Simulation summary

GGA-PBEsol predicts that BaPb2As2O8 [P1] has a ΔE_mix vs. C2 Pb3As2O8 and C2 Ba3As2O8 of 2.322 meV/atom. RPBE predicts that Zr incorporated on the Nb sublattice in hexagonal lithium niobite [P63/mmc] (+1% biaxial strain in the (0001) plane, 1/8 doping) has a calculated largest eigenvalue gap in the neighborhood of the Fermi level of 1.403 eV and a calculated gap between the highest occupied and lowest unoccupied levels of 0.000 eV. GGA-PBEsol predicts that a neutral Nb vacancy in GaNb4Se8 [F-43m] (26-atom cell, from the pure elements) has a formation enthalpy of 3.17 eV. HSE06@PBE gives CdI2-type magnesium diiodide a calculated direct gap Eg,dir of 4.717 eV. r²SCAN gives a neutral Y vacancy in rhombohedral yttrium monoaluminate [R32] (periodic cell with 40 atoms) a net μ_spin per cell of 3 μ_B and a largest on-site spin moment of 0.466 μ_B. DFT-LDA gives a 2D form of triclinic TlInAl2Br8 [P-1] (1 monolayer) a harmonic average of the effective mass of holes over crystal directions of 0.646 mₑ. DFT-LDA predicts that a 2D form of CdI2-type iron diiodide (number of layers: 4) (remark: not the ground state) has a net magnetic moment μ of 1.33 Bohr magnetons per atom. r²SCAN gives Ta substituting for Mo (site 2 of 2) in Mo3Ir [P42/mmc] (under -1.2% of biaxial strain in the (001) plane, 1 in 24) (remark: doubtful: the cells may differ in a second way, such as a distortion that only some of them made, so their differences needn't come from the stated change) a N(E) within ~0.4 eV of EF of 0.987 states/eV per atom. SCAN gives the (110) surface of LiAgF2 [Pmn21] (8.5 Å film) an IP of 6.71 eV. PET-MAD-S 1.6 (machine-learned potential) predicts that cubic tantalum(IV) carbide(110) surface [F-43m] (15.3 Å thin film) has a surface energy of 2.49 J/m^2. Measurements on TaC (phase not stated) find a mean surface energy of 1.29 J/m² (1373 K). GGA-PBE predicts that the (110) surface of HfZrO4 [I41/a] (3.6 Å film) (remark: doubtful: it includes the strain energy of another functional's geometry) has a surface energy of 0.86 J/m^2. PBE+D3 gives hexagonal trilithium antimonide(11-20) surface [P63/mmc] (9.1 Å thin film) an electron affinity (EA) of 3.28 eV. When Li3Sb (hexagonal, P63/mmc) is measured, the electron affinity is 2.9 eV (n-type). vdW-DF-C09 gives B incorporated on the C sublattice in tetragonal columbium carbide [I4/mmm] (+1.6% biaxial strain in the (001) plane, 1/16 doping) a N(E) within ~0.4 eV of EF of 0.377 states/eV per atom. r2SCAN+D3(BJ) predicts that As incorporated on the Se sublattice (site 1 of 3) in monoclinic TiSnSSe3 [Pm] (16.7% As doping) has a N(E) within ~0.4 eV of EF of 0.269 states/eV per atom. GGA-PBEsol gives monoclinic NaCaBO3 [C2/c] a calculated largest eigenvalue gap in the neighborhood of the Fermi level of 3.092 eV and a calculated gap between the highest occupied and lowest unoccupied levels of 3.092 eV. HSE06@PBE gives a 2D form of orthorhombic stannous selenide [Pnma] (number of layers: 3) an IP of 4.64 eV. In experiments on SnSe (orthorhombic (GeS-type, Pnma)), the ionisation energy is 4.92 eV ((100) face, XPS secondary cut-off). revPBE predicts that the (100) surface of Ag2BrI [C2/m] (12.8 Å film) (remark: doubtful: it includes the strain energy of another functional's geometry) has a surface energy of 0.03 J/m^2. GGA-PBE gives a neutral Al vacancy (site 3 of 5) in orthorhombic Ti2NbAl5 [Pmm2] (-3% biaxial strain in the (100) plane ({100} in the parent tetragonal cell), 32-atom supercell) a N(E) within ~0.4 eV of EF of 0.596 states/eV per atom. GGA-PBE predicts that the (100) surface of Sc2Se2Te [I-4m2] (8.2 Å film) (remark: doubtful: it includes the strain energy of another functional's geometry) has a surface energy of 0.26 J/m^2. GGA-PBE predicts that monoclinic HfZrTiWSi8 [P2] has an average volume per atom of 15.1 A^3/atom. r²SCAN predicts that trigonal Bi2Sb4Te9 [P-3m1] (remark: doubtful: it includes the strain energy of another functional's geometry) has a heat of formation of -0.17 eV atom⁻¹. GGA-PBEsol gives orthorhombic Ca3NAs a lattice parameter a of 6.659 Å, a length of lattice vector b of 9.461 Å, a c-axis length of 6.659 Å, a volumetric mass density of 3.312 g/cm³, an avg. NN distance rNN of 2.513 Å and a shortest nearest-neighbor distance of 2.377 Å. Experiment gives Ca3NAs (Pnma) a = 6.72, b = 9.534, c = 6.725 Å (powder diffraction, on the paper's own axes). rVV10 gives N substituting for O (site 2 of 3) in CrO3 [Ama2] (4.17% N) a calculated largest eigenvalue gap in the neighborhood of the Fermi level of 1.004 eV and a calculated gap between the highest occupied and lowest unoccupied levels of 1.004 eV. In experiments on undoped CrO3 (Ama2), the band gap is 2.0 eV. r²SCAN gives the (11-20) surface of 3R-CaSi2 [R-3m] (7.6 Å film) an avg. NN distance rNN of 2.540 Å, a geometric slab thickness excluding atomic radii of 5.854 Å and a shortest nearest-neighbor distance of 2.304 Å.